GGA-PBEsol gives Rh$_5$B$_4$ (P6$_3$/mmc) (at 2 GPa) a volume per atom of 10.6 Å^3/atom. Experiment gives Rh5B4 (P63/mmc) at ambient pressure a volume of 10.72 Å³/atom (diffraction).